{"formula": "Pb2Lu2O5", "sg": "P4/mmm, tetragonal", "xc": "HSE06 hybrid DFT", "calculated band gap [eV]": 1.3}
{"formula": "nickel ditelluride", "sg": "R-3m, rhombohedral", "xc": "HSE12s", "calculated band gap [eV]": 0.0, "measured": "NiTe2 (P-3m1): band gap 0 eV (a metal, no gap)"}
{"formula": "Hf6VSb2", "sg": "P-62m, hexagonal", "xc": "HSE06 hybrid DFT", "calculated band gap [eV]": 0.0}
{"formula": "barium selenide", "sg": "P63/mmc, hexagonal", "xc": "r2SCAN meta-GGA", "calculated band gap [eV]": 2.1, "measured": "BaSe (cubic): band gap 3.6 eV (70 K, direct)"}
{"formula": "La2Hf2O5Se2", "sg": "I4/mmm, tetragonal", "case": "(001) biaxial strain, ε = -1.5%", "xc": "r2SCAN meta-GGA", "calculated band gap [eV]": 2.2}
{"formula": "C7H9NO2Se", "sg": "P1", "case": "+2.4% uniaxial strain along [001]", "xc": "HSEsol", "calculated band gap [eV]": 5.2}
{"formula": "krypton", "sg": "P63/mmc, hexagonal", "case": "P = 1 GPa", "xc": "rVV10", "calculated band gap [eV]": 6.9, "measured": "Kr (solid, Fm-3m) at ambient pressure: band gap 11.7 eV (20 K, optical absorption)"}
{"formula": "B-tantala", "case": "(001) biaxial strain, ε = +1%", "xc": "DFT (PBEsol)", "calculated band gap [eV]": 3.1, "measured": "Ta2O5 (phase not stated): band gap 4.0 eV (n-type)"}
{"formula": "La2TiNiO6", "sg": "R-3, rhombohedral", "xc": "HSE06 hybrid DFT", "calculated band gap [eV]": 4.2}
{"formula": "LiLu2NbO6", "sg": "P21/c, monoclinic", "case": "(010) biaxial strain, ε = +0.8%", "xc": "HISS+SOC", "calculated band gap [eV]": 6.0}
{"formula": "CoRh2Te2Se2", "sg": "Imma", "xc": "r2SCAN+rVV10", "calculated band gap [eV]": 0.0}
{"formula": "BaEuAg2Cu2Ge4", "sg": "C222, orthorhombic", "case": "under uniaxial strain of +2% in the [001] direction, other dimensions fixed", "xc": "r2SCAN meta-GGA", "calculated band gap [eV]": 0.0}
{"formula": "Gd4BiSbO4", "sg": "P4/mmm, tetragonal", "xc": "optB86b-vdW+U", "calculated band gap [eV]": 0.0}
{"formula": "SnGe5", "sg": "P21/m, monoclinic", "case": "(001) biaxial strain, ε = +1.5%", "xc": "DFT (PBEsol)", "calculated band gap [eV]": 0.0}
{"formula": "C6H5PO3", "sg": "P21/m, monoclinic", "case": "P = 1 GPa", "xc": "r2SCAN0", "calculated band gap [eV]": 4.3}
{"formula": "B2 CoFe", "case": "under uniaxial strain of +0.8% in the [001] direction", "xc": "HSE06 hybrid DFT", "calculated band gap [eV]": 0.0, "measured": "unstrained CoFe (phase not stated): band gap 0 eV (metallic, no gap)"}